[PW91] AgAlTe2 (I-42d): average volume per atom = 31.8 Å³/atom [experiment: volume = 29.31 Å³/atom (diffraction)]
[DFT-r2SCAN] RbAg4In6 (P-6m2), Hg substituting for Ag (9-fold site), 8.33% Hg: unit-cell edge length a = 8.194 Å, cell parameter along the c axis = 4.649 Å, average nearest-neighbor distance at the 9-coordinate dopant site = 3.028 Å, relative change in volume per atom = 1.165 %
[HSE06@PBE] β-trisilicon tetranitride (P6_3/m), C-for-N substitution (CN) (site 1 of 2), 1 out of 16 (remark: doubtful): theoretical largest Eg near the Fermi energy = 2.497 eV, total spin moment ms of the cell = 1 Bohr magnetons [experiment: undoped Si3N4 (amorphous): band gap = 5.0 eV (approximate value)]
[PET-MAD-S 1.6 (machine-learned potential)] GaAlPSb (P3m1), (11-20) surface, 8.2 Å film: surface formation energy = 0.47 J/m2
[DFT-PBE] PdNiSi2 (P21/m), (001) surface, 17.5 Å film (remark: doubtful: it includes the strain energy of another functional's geometry): surface formation energy = 1.68 J/m2
[PET-OMat-S (machine-learned potential)] TiNbCN (P-6m2): formation energy from the elements = -1.00 eV atom⁻¹
[DFT-r2SCAN] Sn (elemental tin) (P6_3/mmc) (remark: doubtful): electronic DOS in a window of about ±0.2 eV centered on the Fermi energy = 0.023 states/eV per atom
[PBE0] CuAu-ordered AlInAs2: theoretical largest Eg near the Fermi energy = 2.397 eV, theoretical energy of the lowest unoccupied state relative to the highest occupied state = 2.397 eV